First-principles data

1. Hf2Ni3Si4 (P-3m1): N12 density of states within about 0.2 eV of the Fermi level 0.357 states/eV per atom
2. bismuth selenide (Bi₂Se₃) (P31c), +2% biaxial strain in the (10-10) plane: PET-MAD-S 1.6 (machine-learned potential) energy relative to the unstrained cell 2.977 meV/atom, mean in-plane stress, positive in tension 0.705 GPa
3. V6MnCo (Cmmm), +1.5% biaxial strain in the (010) plane, other dimensions held: r2SCAN mean distance to the nearest neighbour 2.527 Å, shortest distance from Co to its first shell of neighbours 2.546 Å, longest distance from Co to its first shell of neighbours 2.561 Å
4. BF₂ (P2₁/c): HSE06+BSE binding energy of the lowest direct exciton 3.587 eV, energy of the lowest bright exciton 3.256 eV, refractive index at 589 nm with excitons 1.481
5. Ti₈CdCu₃ (C2/m), +2.4% uniaxial strain along [001], other dimensions held: PBEsol calculated band gap 0.00 eV
6. Ag₂HgSiSSe₃ (Cm): MACE-MPA-0 (machine-learned potential) (remark: without LO-TO splitting) highest zone-center phonon 464 cm⁻¹
7. Ti3FeRh2 (P4/mmm): r2SCAN formation energy -0.61 eV per atom
8. VMo₄Sn (Cmmm), at 6 GPa: PET-OMat-S (machine-learned potential) volume 15.7 Å³ per atom
9. TiWMoCo (Imm2): HSE06 spin polarisation near the Fermi level 28.20 %, largest spin moment on one atom 1.938 μB
10. Al₂Ga₂N₃As (P3m1), -2.4% uniaxial strain along [0001]: PET-OMat-S (machine-learned potential) energy relative to the unstrained cell 5.435 meV/atom, uniaxial stress, positive in tension -5.372 GPa
11. IrSn₄ (Ccce), +1% uniaxial strain along [001]: PET-OMat-S (machine-learned potential) energy relative to the unstrained cell 0.640 meV/atom, uniaxial stress, positive in tension 0.944 GPa
12. TiS₂O₆ (P3̄m1), on the lattice of ZrS2O6: rev-vdW-DF2 calculated band gap 1.65 eV
13. Co₂Ni₂CuAl₅ (P2/m): LDA density of states within about 0.2 eV of the Fermi level 0.486 states/eV per atom
14. MgZrCoIn (P4₂/mmc): r2SCAN (remark: doubtful: it includes the strain energy of another functional's geometry) energy relative to the F-43m order 127.1 meV/atom
15. Mn₂NiSn₃ (Cmmm): HSE06 formation energy -0.04 eV per atom
16. RuPt₂NiAl₄ (Cmmm): LDA density of states within about 0.2 eV of the Fermi level 0.342 states/eV per atom
17. Ni₅AuIn₂ (I4/mmm): SevenNet-l3i5 (machine-learned potential) volume 14.1 Å³ per atom
18. Li2SnI4 (P-1), P-1 order: HSE06 calculated band gap 2.90 eV
19. HfFe₆Ir (P4/mmm): OFR2 (remark: doubtful: it includes the strain energy of another functional's geometry) formation energy -0.06 eV per atom
20. LaNiSi (I4₁md): HSE06 calculated band gap 0.00 eV; vs experimental value: band gap 0 eV (a metal, no gap)
21. W2Ru5Pt (Amm2): r2SCAN shear modulus (Hill average) 189.3 GPa, Young's modulus (Hill average) 477.4 GPa, Poisson's ratio (Hill average) 0.261, longitudinal speed of sound in a polycrystal 6.118 km/s, transverse speed of sound in a polycrystal 3.481 km/s, elastic Debye temperature 475.8 K
22. Ca₂Co₂CuO₅ (Amm2), +1% biaxial strain in the (001) plane: PBEsol magnetic moment 0.36 μB per atom
23. L12 FePt3 (Pm-3m), at 2.5 GPa: MVS (remark: not the ground state) magnetic moment 1.27 μB per atom; vs experimental value: Fe0.25Pt0.75 (alloy, Fm-3m) at ambient pressure: saturation moment per atom 0.94 μB (4.2 K, magnetization)
24. ZrNbGa (I4/mmm): HSE06 density of states within about 0.2 eV of the Fermi level 0.662 states/eV per atom
25. Hg₂Cd₆S₇Se (P3m1): Stillinger-Weber (force field) volume 25.3 Å³ per atom
26. CaCoIn (Pnma): PBEsol lowest optical phonon at the zone centre (negative if imaginary) 69.76 cm⁻¹
27. Hg₃Mg₅S₇Se (P3m1), +1% biaxial strain in the (0001) plane: SevenNet-l3i5 (machine-learned potential) energy relative to the unstrained cell 1.359 meV/atom, mean in-plane stress, positive in tension 0.863 GPa
28. He (Fm-3m), at 4 GPa: rVV10 electron effective mass 0.86 electron masses
29. LiNaPb₂Cl₆ (R3), R3 order with 25% unlike pairs: PBEsol volume 26.6 Å³ per atom
30. V₁₀Ru (C2/m): MACE-MPA-0 (machine-learned potential) volume 13.4 Å³ per atom
31. MnFeCo3Ni3 (Cmmm): vdW-DF2 formation energy -0.02 eV per atom
32. potassium hexafluoroaluminate (K₃AlF₆) (I4/m), on the lattice of Rb3AlF6: r2SCAN electron effective mass 0.57 electron masses